Simulation summary

Compound  Symmetry  Case  Method  Remark  Result  observed
NiO8ICl  R3  sheet, 1 layer  r²SCAN  -  computed band-gap energy 2.1 eV  -
Li$_4$NF  I4$_1$/a  neutral Va$_{F}$, 24-atom supercell  PBE+D3  -  total magnetization of the cell 0.959 μB; max. atomic spin moment m$_s$ 0.299 μB  -
Li$_6$VPO$_8$  Pm  -  GGA-PBEsol  -  calculated density 2.593 g/cm^3; mean nearest-neighbour distance 1.749 angstrom; length of lattice vector a 4.878 angstrom; lattice parameter b 6.204 angstrom; unit-cell parameter c 5.324 angstrom; lattice angle β of the conventional cell 90.02 degrees  -
CoS2  Pa-3  (001) surface, 8.1 Å film  GGA-PBE  doubtful: it includes the strain energy of another functional's geometry  surface energy σ 0.6 J/m²  -
antifluorite potassium selenide  -  (111)-oriented surface, 17.2 Å slab  GGA-PBE  -  conduction band minimum below the vacuum level 1.2 eV  -
YInGa$_4$Sc$_2$N$_8$  I-4m2  -  GGA-PBE  -  harmonic mean of the directional hole effective masses 1.445 m₀  -
SnPtSe$_4$  P-3m1  Fe$_{Sn}$, 1 out of 4  rev-vdW-DF2  doubtful  length of lattice vector a 3.823 angstrom; unit-cell parameter c 10.36 angstrom; ⟨d⟩ from the doped site to its 6 NNs 2.422 angstrom; change in average atomic volume -6.146 %  -
hexagonal H$_2$CdO$_2$  -  atomically thin sheet, N = 2 layers  r2SCAN+D3(BJ)  -  cleavage energy 0.6 J/m²  -
Li$_4$Mg$_8$GaAg$_3$  Pm-3m  -  revTPSS  -  mean atomic volume 18 Å³/atom  -
ordered Ga$_{1.5}$Al$_{0.5}$O$_3$  Cm  neutral Ga$_{Al}$, 40-atom supercell, referenced to the pure elements  PET-OMat-S (machine-learned potential)  -  formation energy E$_f$ 2.9 eV  -
Cs$_2$SnI$_6$ (cesium tin(IV) iodide)  Fm-3m  (111)-oriented surface, 7.0 Å slab  PBE0@PBE  -  conduction band minimum below the vacuum level 4.7 eV  -
CdSiN2  R3m  (11-20) surface, 4.7 Å film  GGA-PBE  doubtful: it includes the strain energy of another functional's geometry  surface energy σ 0.6 J/m²  -
TaNbC  P3m1  neutral Ta$_{Nb}$, 27-atom supercell  GGA-PBE  -  electronic DOS in a window of about ±0.4 eV centered on the Fermi energy 0.340 states/eV per atom  -
CrFeCoZn  F-43m  -  MACE-MPA-0 (machine-learned potential)  -  formation energy from the elements 0.2 eV/atom  -
Ta$_2$Mo$_2$O$_{11}$  R-3m  atomically thin sheet, 1-layer slab  PBE+D3(BJ)  -  formation energy from the elements -2.3 eV/atom  -
scheelite-type yttrium arsenate  -  (001)-oriented surface, 11.1 Å slab  WC  -  conduction band minimum below the vacuum level 3.5 eV  -
A15 Ti$_3$Ir  -  Hf$_{Ti}$, 16.7% Hf-doped  GGA-PBE  -  electronic DOS in a window of about ±0.4 eV centered on the Fermi energy 1.220 states/eV per atom  -
wurtzite gallium antimonide  -  -  r²SCAN  -  computed direct gap E$_g$,dir 0.408 eV  GaSb (P63mc): band gap 0.84 eV (nanostructure, monochromated valence EELS onset)
ordered Sn$_{0.5}$Si$_{0.25}$Ge$_{0.25}$O$_2$  Pmmm  -  GGA-PBEsol  -  compression modulus 216 GPa  -
SnO$_2$ (tin dioxide)  I4/m  neutral Li$_{i}$, 36-atom host supercell, O-rich regime  r2SCAN+D3(BJ)  doubtful: it includes the strain energy of another functional's geometry  formation energy E$_f$ -2.1 eV  -
Sn$_2$GeS$_2$Se$_4$  -  As$_{Se}$ (site 1 of 4) in a sheet, 8.33% As-doped  GGA-PBEsol  -  thickness d from the bottommost to the topmost atom 3.393 angstrom; ⟨d⟩ from the doped site to its 3 NNs 2.435 angstrom; change in the in-plane area per atom 0.756 %  -
SnGe$_2$  P3m1  Si$_{Ge}$ (next to 4 Sn), 1 out of 16  r2SCAN+rVV10  doubtful: it includes the strain energy of another functional's geometry  substitution energy 0.2 eV  -
ordered In$_{0.4}$Ga$_{0.6}$As  C2  -  AM05  doubtful: it includes the strain energy of another functional's geometry  formation energy from the elements -0.3 eV/atom  -
pseudobrookite-type magnesium dititanate  -  (001)-oriented surface, 5.1 Å slab  GGA-PBEsol  -  conduction band minimum below the vacuum level 3.5 eV  -
ordered Hf$_{0.75}$Zr$_{0.25}$N  Imm2  (100)-oriented surface, 4.8 Å slab  SevenNet-0 (machine-learned potential)  -  surface energy σ 2.1 J/m²  -
NbWSi$_4$  Cmmm  (100)-oriented surface, 9.1 Å slab  vdW-DF-cx  -  work function φ 4.1 eV  -
ordered In$_{0.5}$Ga$_{0.5}$N  R3m  neutral Ga$_{i}$, 28-atom supercell, referenced to the pure elements  GGA-PBE  -  formation energy E$_f$ 5.0 eV  -
KCdSb  P4/nmm  (100)-oriented surface, 11.9 Å slab  GGA-PBEsol  -  conduction band minimum below the vacuum level 3.2 eV  -
In2GaAs3  I-4m2  (100) surface, 8.4 Å film  LDA  -  ionization potential 5.1 eV  -
TiMoS$_3$Se  P3m1  neutral Se$_{S}$ (site 1 of 6), 36-atom supercell  rev-vdW-DF2  -  average outward breathing displacement of the defect's nearest neighbours 0.053 angstrom; maximum host-atom displacement 0.061 angstrom  -
altaite (lead telluride)  -  -  GGA-PBEsol  -  computed width of the largest electronic gap close to E$_F$ 0.607 eV; computed E$_{LUMO}$ − E$_{HOMO}$ 0.607 eV  band gap 0.3 eV (298 K)
TaWS$_2$Se$_2$  P-6m2  neutral Va$_{Ta}$, 24-atom supercell, referenced to the pure elements  r2SCAN+D3(BJ)  -  formation energy E$_f$ 5.9 eV  -